Calculated properties

B2 TiCo, non-spin-polarized by r²SCAN -> ΔH<sub>f</sub> -0.25 eV atom⁻¹; vs observed: TiCo (Pm-3m): formation enthalpy -82.6 kJ/mol, or -0.428 eV/atom (298 K, direct synthesis calorimetry)